According to PBEsol, TlRuCrO6 (space group P-31m) has a magnetic moment per atom of 0.14 μ_B/atom.
At the HSE06 level, Sr2VO3 (space group C2/m) shows a maximum spin magnetic moment on a single atom of 2.540 μB.
According to rVV10, C8H7BrO2 (space group P-1) (+2% biaxial strain parallel to (001)) has a mean atomic volume of 10.6 Å³ per atom. When unstrained C8H7BrO2 (P-1) is measured, the volume is 10.70 Å³/atom (173 K, diffraction).
According to PBEsol+SOC, YMn2O6 (space group P-31m) has a maximum spin magnetic moment on a single atom of 2.389 μB and a magnitude of the largest atomic orbital magnetic moment of 0.024 μB.